According to EAM (force field), PtCu<sub>4</sub>Al<sub>2</sub> (R3m) (+0.8% uniaxial strain along [0001]) has an energy relative to the unstrained cell of 0.360 meV/atom and a uniaxial stress, positive in tension of 1.058 GPa.

As measured, Sc (P63/mmc) at ambient pressure has a band gap of 0 eV (a metal, no gap). At the PBE level, hcp Sc (P63/mmc) (at 1.5 GPa) shows a calculated band gap of 0.0 eV.

At the PBEsol level, Mg<sub>4</sub>N (Pm-3m) (remark: without LO-TO splitting) shows a top optical phonon of 403 cm⁻¹.

According to PBEsol, AuBe (P213) has a density of states within about 0.2 eV of the Fermi level of 0.232 states/eV per atom.

In the lab, BaSnO3 (Pm-3m) shows a volume of 13.87 Å³/atom (diffraction). At the PBEsol level, barium metastannate (P6<sub>3</sub>/mmc) shows a volume of 16 Å³ per atom.

According to PET-OMAD-S (machine-learned potential), Hg<sub>2</sub>STe (P3m1) has an elastic constant C44 of 5.05 GPa, a Poisson's ratio (Hill average) of 0.418, a longitudinal speed of sound in a polycrystal of 2.717 km/s, a transverse speed of sound in a polycrystal of 1.021 km/s and an elastic Debye temperature of 111.2 K.

At the SevenNet-l3i5 (machine-learned potential) level, FeCo<sub>2</sub>Ni (P-6m2) shows an energy of formation of 0.0 eV per atom.

At the PBEsol level, disodium metasilicate (Cmc2<sub>1</sub>) (remark: doubtful) shows a hole mass (harmonic mean over directions) of 3.188 m_e.

According to r2SCAN, lead zirconate titanate 50/50 (I4/m) (remark: without LO-TO splitting) has a top optical phonon of 797 cm⁻¹.

At the PBE level, IrNiSi<sub>2</sub> (P4mm) shows a density of states within about 0.2 eV of the Fermi level of 0.396 states/eV per atom and a mean Fermi velocity of 4.409 10⁵ m/s.

At the PBEsol level, PbSnHf<sub>2</sub>O<sub>6</sub> (P4/mmm) shows a shear modulus (Hill average) of 86.11 GPa, a Young's modulus (Hill average) of 222.2 GPa, an elastic constant C11 of 347.6 GPa, an elastic constant C12 of 91.26 GPa and an elastic constant C13 of 90.81 GPa.

According to PET-OMat-S (machine-learned potential), Zr3TiN4 (Pm-3m) has a bulk modulus of 240 GPa.